First-principles data

Al$_{3}$Co$_{2}$Cu in I4/mmm, tetragonal, [100], [001] shear strain component = +2.25% | PBEsol | density of states within about 0.4 eV of the Fermi energy 0.506 states/eV per atom | ΔE vs. the undeformed cell 2.521 meV per atom | shear component of the stress tensor 3.046 GPa
GeSb$_{2}$S$_{4}$ in R3m, rhombohedral, (0001) plane strained biaxially by -1.6% | rev-vdW-DF2 | ΔE vs. the undeformed cell 4.079 meV per atom | average in-plane normal stress (+ tensile, − compressive) -1.688 GPa
LaNi3PtAl6 in Amm2 | r2SCAN+rVV10 | volume 15.4 Å^3/atom
Ni$_{2}$La$_{3}$O$_{6}$ in I4/mmm, tetragonal, (001) plane strained biaxially by -2.4% | r²SCAN | a 3.837 Å | length of lattice vector c 19.83 Å | crystal density 7.166 g/cc | average nearest-neighbor distance 2.126 Å | shortest La–X distance (X in the first shell) 2.332 Å | longest La bond length in the first coordination shell 2.539 Å [lab value: unstrained Ni2La3O6 (I4/mmm): a = 3.969, c = 19.315 Å (298 K, diffraction)]
La2Pd3Au4 in Fmmm, -3% biaxial strain in the (100) plane, other dimensions held | r²SCAN | average nearest-neighbor distance 2.768 Å | shortest La–X distance (X in the first shell) 3.067 Å | longest La bond length in the first coordination shell 3.501 Å
Mn3Ni5 in Cmmm, -2% uniaxial strain along [010] | PBEsol | a 6.788 Å | lattice parameter b 7.173 Å | length of lattice vector c 3.691 Å | crystal density 8.467 g/cc | average nearest-neighbor distance 2.447 Å | shortest Ni–X distance (X in the first shell) 2.433 Å
ordered NbWS$_{3.5}$Te$_{0.5}$ in P3m1, trigonal | rev-vdW-DF2 | volume 19.3 Å^3/atom
YScGa6 in P4/mmm | PBEsol | formation energy -0.56 eV/atom